Computed values

Ti₂Sn (P6₃/mmc)
functional: r²SCAN
atomic volume: 18.1 Å³ per atom
measured: volume = 17.81 Å³/atom (diffraction)

MoTa₂W₃ (P3̄m1)
functional: PBEsol
near-Fermi-level density of states (DOS, window half-width ≈ 0.2 eV): 0.438 states/eV per atom
G_VRH: 121.7 GPa
aggregate Young's modulus Y (VRH): 318.9 GPa
C11: 435.6 GPa
C12: 194.4 GPa
C13: 207.9 GPa

Sr₂LaYAg₂Se₆ (Cm)
functional: r2SCAN-L
computed minimum direct band gap: 1.063 eV

Ga₂Al₅As₂Sb₅ (R3m)
functional: revTPSS
remark: doubtful: it includes the strain energy of another functional's geometry
formation energy: -0.16 eV/atom

SrHg₂Mg₂ (I4/mmm)
functional: HSE06
near-Fermi-level density of states (DOS, window half-width ≈ 0.2 eV): 0.483 states/eV per atom

RbLi2F3 (Immm)
functional: r2SCAN-L
electron effective mass: 0.59 mₑ

1T-TaSe2 (P-3m1), -1.6% uniaxial strain along [11-20]
functional: rev-vdW-DF2
near-Fermi-level density of states (DOS, window half-width ≈ 0.2 eV): 0.511 states/eV per atom
average v_F: 5.337 10⁵ m/s
strain energy: 2.288 meV/atom
axial stress under uniaxial loading (tensile positive): -2.134 GPa

Mo₂Ru (I4/mmm)
functional: MS2
remark: doubtful: it includes the strain energy of another functional's geometry
formation energy: 0.22 eV/atom

ZnRh₂NiC (P4/mmm)
functional: rev-vdW-DF2
formation energy: -0.12 eV/atom

CsKSb2SSe3 (P1), -0.75% biaxial strain in the (001) plane
functional: HSE06
computed minimum direct band gap: 2.354 eV

Fe4HfSi3 (P4/mmm)
functional: PBEsol
atomic volume: 11.3 Å³ per atom

BN (P-6m2)
functional: RPA@r2SCAN
E − E(P63/mmc): 0.85 meV/atom

L11 PdPt
functional: PBEsol
atomic volume: 14.7 Å³ per atom

Mo₅Si (Cmmm)
functional: LDA
computed E_g: 0.00 eV

RbIrS2 (R3m)
functional: GW (G₀W₀@r2SCAN)
computed E_g: 2.13 eV

Ti₆RhNi (Pm3̄)
functional: HSE06
lowest Γ-point phonon frequency excluding acoustic modes (imaginary reported as negative): 99.47 cm⁻¹

MgAg₃ (P6₃/mmc), at the lattice parameters of PdAg₃
functional: PBEsol
ρ(300 K): 2.9 μΩ-cm

RuAuZn₂ (Fm3̄m)
functional: PBEsol
C44: 100.5 GPa
direction-averaged Drude plasma frequency: 5.016 eV
direction-averaged ρλ: 12.57 10⁻¹⁶ Ω m²
VRH Poisson's ratio: 0.339
polycrystalline longitudinal elastic wave velocity v_l: 4.622 km s⁻¹
S-wave velocity of the polycrystalline material: 2.284 km s⁻¹

ZrV4W (F-43m)
functional: RPA@r2SCAN
formation energy: 0.00 eV/atom

K₂O (potassium oxide) (Pnma)
functional: PBEsol
static k value: 12.0
measured: K2O (Fm-3m): static permittivity = 16 (at 450 MHz)

LiGaI₄ (lithium tetraiodogallate) (I4̄)
functional: r²SCAN
atomic volume: 41.2 Å³ per atom

CdRhNiPb (F-43m)
functional: PBEsol
near-Fermi-level density of states (DOS, window half-width ≈ 0.2 eV): 0.815 states/eV per atom
average v_F: 4.281 10⁵ m/s

W₂GeSi₃ (Cm)
functional: PBEsol
near-Fermi-level density of states (DOS, window half-width ≈ 0.2 eV): 0.111 states/eV per atom
G_VRH: 187.8 GPa
aggregate Young's modulus Y (VRH): 439.3 GPa
direction-averaged Drude plasma frequency: 2.776 eV
direction-averaged ρλ: 44.57 10⁻¹⁶ Ω m²
VRH Poisson's ratio: 0.170

AlB2N3 (P63mc), -0.5% biaxial strain in the (0001) plane
functional: PET-OMat-S (machine-learned potential)
atomic volume: 7.4 Å³ per atom